Calculations on MoSi2-type Cr2Al ([110] axis strained uniaxially by +2%) with RPBE yield a density of states within about 0.2 eV of the Fermi level of 0.899 states/eV per atom, a mean Fermi velocity of 2.569 10⁵ m/s, an energy relative to the unstrained cell of 4.224 meV/atom and a uniaxial stress, positive in tension of 5.447 GPa. With LDA (VWN), we obtain for ordered Mg0.25Cd0.5Zn0.25Te (Pmmm, #47) (at 3 gigapascals) a density of states within about 0.2 eV of the Fermi level of 0.387 states/eV per atom. With PBE+D3(BJ), we obtain for Be3CdO4 (I-42m, #121) a formation energy of -2.13 eV/atom. Calculations on AlSb (F-43m) with PW91 (remark: doubtful) yield a mean electron effective mass of 0.31 m_e. Measurements on it find an electron mass of 0.3 m_e (optical). With PBEsol, we obtain for Ni3Cu3InBi (Pm, #6) a lattice constant a of 4.897 Å, a lattice constant b of 4.221 Å, a lattice constant c of 5.288 Å, a density of 10.49 g/cm³, a mean distance to the nearest neighbour of 2.551 Å and a β of the conventional cell of 90.12 °. Calculations on β-Sn3N4 (-3% equibiaxial strain in (0001)) with PET-OMAD-S+D3(BJ) (machine-learned potential) yield an energy relative to the unstrained cell of 18.34 meV/atom and a mean in-plane stress, positive in tension of -5.996 GPa. With LDA, we obtain for orthorhombic LiCuVO4 (remark: doubtful: the cell isn't fully relaxed) a largest spin moment on one atom of 0.000 μB. When LiCuVO4 (Imma) is measured, the ordered moment is 0.31 μB (orthorhombically distorted inverse spinel, single crystal, for Cu, elastic neutron diffraction). With PBE, we obtain for rock-salt CaS a static dielectric constant of 12.1. In the lab, it shows a static permittivity of 9.3. With PBEsol, we obtain for HfVO4 (Cmmm, #65) (at 4 gigapascals) a net magnetic moment of 0.17 μB/atom. Calculations on GeSSe (P3m1) with PET-MAD-S 1.6+D3(BJ) (machine-learned potential) yield a volume of 21.2 Å³/atom. With PBE, we obtain for ordered Ga0.5Al0.5P (R3m, #160) a density of 3.156 g/cm³, a mean distance to the nearest neighbour of 2.383 Å, a lattice constant a of 3.894 Å, a lattice constant c of 19.07 Å and a mean distance from the P site to its 4 nearest neighbours of 2.384 Å. With LAK, we obtain for BaSr2Ti3O9 (P4/mmm, #123) ([110] axis strained uniaxially by +1.5%) a mean electron effective mass of 0.64 m_e. With r2SCAN+rVV10, we obtain for ordered GaTe0.25Se0.75 (P3m1, #156) a hole mass (harmonic mean over directions) of 0.208 m_e. Calculations on WMo2AlN4 (Cm, #8) (+0.75% equibiaxial strain in (001)) with PBE yield a density of states within about 0.2 eV of the Fermi level of 0.360 states/eV per atom, an energy relative to the unstrained cell of 0.938 meV/atom and a mean in-plane stress, positive in tension of 1.627 GPa. With HSE06@PBE, we obtain for SnWO5 (I4mm) (at 20 GPa) a calculated smallest direct gap of 1.685 eV. Calculations on Al3P2As (P3m1, #156) with PBE yield a volume of 21.7 Å³/atom. With PBE, we obtain for YRh3C (Pm-3m, #221) ([111] axis strained uniaxially by +1.5%) a lowest optical phonon at the zone centre (negative if imaginary) of 103.0 cm⁻¹. With LDA, we obtain for InCoO3 (Pm-3m, #221) (remark: doubtful: it includes the strain energy of another functional's geometry) a formation energy of -1.23 eV/atom. Calculations on WC-type VN (P-6m2) with PBE yield a density of states at the Fermi level of 0.129 states/eV per atom and an energy relative to the rocksalt structure of -197.2 meV/atom. With HSE06@PBE, we obtain for InP a calculated band gap of 1.48 eV. As measured, it has a band gap of 1.35 eV (cubic (-43m)). Calculations on a sheet of InSbS3 (in the BiSbS3 lattice) with PBEsol yield a calculated smallest direct gap of 1.351 eV. With MEAM (force field), we obtain for Fe2CoNi (P4/mmm, #123) ([100] axis strained uniaxially by -2.25%) an energy relative to the unstrained cell of 0.558 meV/atom and a uniaxial stress, positive in tension of -0.676 GPa. Calculations on ordered In0.75Al0.25N (R3m, #160) with GFN1-xTB (tight binding) yield a volume of 16.1 Å³/atom. Calculations on ordered K0.5Li0.5TaO3 (R3, #146) (at 3 gigapascals) with PBE (remark: doubtful) yield a hole mass (harmonic mean over directions) of 2.196 m_e.